Calculated properties

Formula & Symmetry & Case & Functional & Remark & Result & lab value \\
\hline
LiTaS3 & Pnma & - & GGA-PBEsol & - & lowest optical phonon at the zone centre (negative if imaginary) -141.0 cm⁻¹ & - \\
K$_2$MnFeC$_6$N$_6$ & No. 225 & - & SevenNet-0 (machine-learned potential) & - & lowest optical phonon at the zone centre (negative if imaginary) -45.62 cm⁻¹ & - \\
LiF$_2$H & No. 166 & +3% biaxial strain in the (11-20) plane & GGA-PBEsol & - & lowest optical phonon at the zone centre (negative if imaginary) 140.1 cm⁻¹; mean electronic relative permittivity 1.921; long-wavelength refractive index (mean over directions) 1.386 & unstrained LiF2H (R-3m): refractive index 1.408 (at 589 nm, greatest principal value) \\
lanthanum palladium oxide La$_4$PdO$_8$ & No. 65 & - & CHGNet 0.3.0+D3(BJ) (machine-learned potential) & - & lowest optical phonon at the zone centre (negative if imaginary) -118.6 cm⁻¹ & - \\
silver iridium bromide Ag$_2$IrBr$_6$ & No. 225 & - & GGA-PBEsol & - & lowest optical phonon at the zone centre (negative if imaginary) -98.30 cm⁻¹ & - \\
intermetallic Ti$_5$MoCu$_2$ & No. 139 & - & MACE-MPA-0 (machine-learned potential) & - & lowest optical phonon at the zone centre (negative if imaginary) 48.42 cm⁻¹ & - \\
intermetallic FePdNi$_4$ & No. 12 & - & MACE-MPA-0 (machine-learned potential) & - & lowest optical phonon at the zone centre (negative if imaginary) 138.5 cm⁻¹ & - \\
intermetallic CoAg$_2$Cu$_2$Al$_5$ & No. 8 & - & PET-OMat-S (machine-learned potential) & - & lowest optical phonon at the zone centre (negative if imaginary) 71.01 cm⁻¹ & - \\
LaIr2Ga2 & I4/mmm & - & HSE & - & lowest optical phonon at the zone centre (negative if imaginary) 92.87 cm⁻¹ & - \\
chromium bismuth oxide CrBiO$_3$ & No. 221 & - & GGA-PBEsol & not the ground state & lowest optical phonon at the zone centre (negative if imaginary) -187.7 cm⁻¹ & - \\
6H-SiC & - & started as P63mc & GGA-PBEsol & - & lowest optical phonon at the zone centre (negative if imaginary) 139.4 cm⁻¹; mean electronic relative permittivity 7.182; long-wavelength refractive index (mean over directions) 2.680; birefringence (extraordinary less ordinary index) 0.048 & electronic permittivity 6.7 (6H, 300 K), refractive index 2.6 (6H, visible range), size of the birefringence 0.043 (6-layer polytype, at 589 nm, Thibault's sodium-light value) \\
intermetallic Pt$_2$Al$_3$ & No. 164 & +2.4% uniaxial strain along [0001] & MEAM (force field) & - & lowest optical phonon at the zone centre (negative if imaginary) 128.5 cm⁻¹ & - \\
Pd6Au5In & P2/m & - & GGA-PBEsol & - & lowest optical phonon at the zone centre (negative if imaginary) 44.72 cm⁻¹ & - \\
hexagonal MgB$_2$ & - & - & vdW-DF3-opt2 & - & lowest optical phonon at the zone centre (negative if imaginary) 334.9 cm⁻¹ & - \\
Al2CoSn & P63/mmc & - & SevenNet-l3i5 (machine-learned potential) & - & lowest optical phonon at the zone centre (negative if imaginary) -54.67 cm⁻¹ & - \\
C$_2$H$_{12}$F$_6$N$_2$Si & No. 15 & - & HSE06+D3(BJ) & - & lowest optical phonon at the zone centre (negative if imaginary) 10.03 cm⁻¹ & - \\
intermetallic Fe$_5$Co$_2$Pd & No. 119 & - & MACE-MPA-0 (machine-learned potential) & - & lowest optical phonon at the zone centre (negative if imaginary) 130.2 cm⁻¹ & - \\
calcium gold phosphide CaAuP & No. 119 & - & PET-OMat-S (machine-learned potential) & - & lowest optical phonon at the zone centre (negative if imaginary) 54.64 cm⁻¹ & - \\
GeGaSbSe & No. 156 & - & rev-vdW-DF2 & - & lowest optical phonon at the zone centre (negative if imaginary) 48.31 cm⁻¹ & - \\
Fe7Mn3PdNi3 & P4mm & - & r²SCAN & doubtful & lowest optical phonon at the zone centre (negative if imaginary) 47.98 cm⁻¹ & - \\
titanium tungsten carbide Ti$_5$WC$_2$ & No. 6 & - & PET-OMat-S (machine-learned potential) & - & lowest optical phonon at the zone centre (negative if imaginary) 91.52 cm⁻¹ & - \\
CO$_2$ & No. 62 & at 3 GPa & HSE06+D3 & - & lowest optical phonon at the zone centre (negative if imaginary) 65.49 cm⁻¹ & - \\
Sc$_3$SbO$_3$ & No. 12 & - & GGA-PBEsol & - & lowest optical phonon at the zone centre (negative if imaginary) 77.02 cm⁻¹ & - \\
C14H16Cu2N8S4 & P-1 & at 0.5 GPa & rVV10 & - & lowest optical phonon at the zone centre (negative if imaginary) 56.91 cm⁻¹ & - \\